HSE06@PBE gives ordered Mg0.5Zn0.5S0.5Se0.5 in P3m1 a calculated smallest direct gap of 3.042 eV.

DFT-PBEsol predicts that SnNi in Pnma has a longest distance from Sn to its first shell of neighbours of 2.683 Å.

DFT (r2SCAN) gives CuPt-type In0.5Ga0.5P (remark: without LO-TO splitting) a top optical phonon of 358 cm-1. Experimentally, In0.5Ga0.5P (alloy, F-43m) has a highest zone-centre phonon of 372 cm⁻¹ (infrared transmission).

hybrid DFT (HSE06) predicts that CrW2S6O3 in Cmmm has a largest spin moment on one atom of 3.117 μB.

DFT (r2SCAN) gives In3P2As in Cm (Cm atomic arrangement with 39% mixed pairs) a volume of 26.6 Å³/atom.

r2SCAN+rVV10 predicts that ordered GaTe0.5Se0.5 in P3m1 (remark: doubtful: it includes the strain energy of another functional's geometry) has an energy relative to the P-6m2 order with 30% unlike pairs of 0.210 meV/atom.

DFT-PBE predicts that TaFeCa2O6 in P4/mmm (in the unit cell of Pb2FeTaO6) has a net moment of 0.38 μB/atom.

MACE-MPA-0 (machine-learned potential) gives InCuNi in P3m1 a lowest optical phonon at the zone centre (negative if imaginary) of 50.81 cm⁻¹.

DFT (r2SCAN) gives WNb2TaO8 in P-1 (uniaxially strained by -3% along [010], zero transverse strain) a calculated band gap of 0.00 eV.

DFT-PBE predicts that InSc4B2N7 in Cm (-0.5% equibiaxial strain in (001)) has a mean electron mass of 0.63 m_e.

DFT (LDA) predicts that Ta6CN2 in P312 has a lattice constant a of 5.273 Å, a lattice constant c of 4.883 Å, a density of 15.90 g/cm³, a mean distance to the nearest neighbour of 2.141 Å, a shortest distance from Ta to its first shell of neighbours of 2.139 Å and a longest distance from Ta to its first shell of neighbours of 2.149 Å.

PBE+D3 gives ordered GaSe0.25S0.75 in P3m1 (biaxially strained by +1.6% in the (0001) plane, cell otherwise fixed) a mean electron mass of 0.17 m_e.